TiIrO₄ (Cmmm), +1% uniaxial strain along [001] by MACE-MPA-0 (machine-learned potential) → average volume per atom 11 Å^3/atom
ordered ZrBr₁.₅Cl₂.₅ (P1), +1% biaxial strain in the (001) plane by PBE+D3(BJ) → calculated VBM–CBM gap 3.1 eV
Zr2SnPtS8 (C2/m), C2/m order with 33% unlike pairs by revPBE (remark: doubtful: it includes the strain energy of another functional's geometry) → energy difference ΔE with respect to the C2/m arrangement having 67% dissimilar-atom pairs -24.42 meV atom⁻¹
ordered In₀.₁₂₅Ga₀.₈₇₅Se₀.₈₇₅S₀.₁₂₅ (P3m1) by PBE+D3(BJ) → calculated min. direct gap 0.777 eV
YInGa₄Al₂N₈ (Pm), -1.2% uniaxial strain along [100] by PET-MAD-S 1.6 (machine-learned potential) → strain-induced change in total energy 1.316 meV atom⁻¹, applied uniaxial stress (σ > 0 for tension) -2.786 GPa
PbSnO₂Se (P4/mmm) by GGA-PBE (remark: doubtful) → average DOS within approximately ±0.2 eV of the Fermi level 0.120 states/eV per atom
TaN (P-62m) by GGA-PBE → incompressibility 307 GPa [experiment: bulk modulus = 288 GPa (powder, synchrotron X-ray diffraction in a diamond anvil cell)]
LiCuBr₂ (P-4m2), -1.5% biaxial strain in the (001) plane by B3PW91 → calculated VBM–CBM gap 3.1 eV
Hf₂WTaO₈ (Cmmm), -1% biaxial strain in the (001) plane by LDA → calculated VBM–CBM gap 0.0 eV
Ti2NbN3 (C2/m) by LDA → cell length a 15.66 Å, b 2.990 Å, cell length c 5.173 Å, volumetric mass density 6.701 g cm⁻³, average nearest-neighbor distance ⟨dNN⟩ 2.103 Å
HfTi₂WO₈ (Imm2) by GGA-PBEsol → magnetization M 0.1 Bohr magnetons per atom
InGaAlP₃ (Imm2) by LDA → hole effective mass (harmonic mean over directions) 0.206 m_0
LiInO₂ (I4₁/amd), +2.4% biaxial strain in the (001) plane by HSE06@PBE → calculated min. direct gap 3.917 eV
ordered SrHf₀.₅Ti₀.₅O₃ (I4/m) by PW91 (remark: doubtful) → hole effective mass (harmonic mean over directions) 1.973 m_0
hexagonal ZnS, -2.4% biaxial strain in the (11-20) plane by PBE+D3 → strain-induced change in total energy 8.938 meV atom⁻¹, mean in-plane normal stress in the tension-positive convention -2.938 GPa
Ga₃V₃As₈ (P-6) by r2SCAN+rVV10 → average volume per atom 23 Å^3/atom
CuNb₂MoCo₈ (P-4m2), on the lattice of TiNb2MoCo8 by rev-vdW-DF2 → magnetization M 0.5 Bohr magnetons per atom
Li₂HfMoO₆ (R3) by GGA-PBE (remark: doubtful) → hole effective mass (harmonic mean over directions) 2.720 m_0
TiRe (Cmmm) by GGA-PBE → average DOS within approximately ±0.2 eV of the Fermi level 0.981 states/eV per atom, Fermi-surface average of vF 4.579 10⁵ m/s
TiSiO₄ (F-43m) by r²SCAN → effective mass of electrons 3.81 m_0
ZrPCl (P-4m2) by GW (G0W0 from PBE) → calculated VBM–CBM gap 1.1 eV
ordered Ga₀.₇₅Al₀.₂₅As (Pm) by GFN1-xTB (tight binding) → average volume per atom 23 Å^3/atom
Hf3V6W4As (P63/mmc) by GGA-PBE → magnetization M 0.0 Bohr magnetons per atom
TiSnS₄ (P-3m1), +1.6% biaxial strain in the (0001) plane by PBE+D3(BJ) → calculated VBM–CBM gap 0.2 eV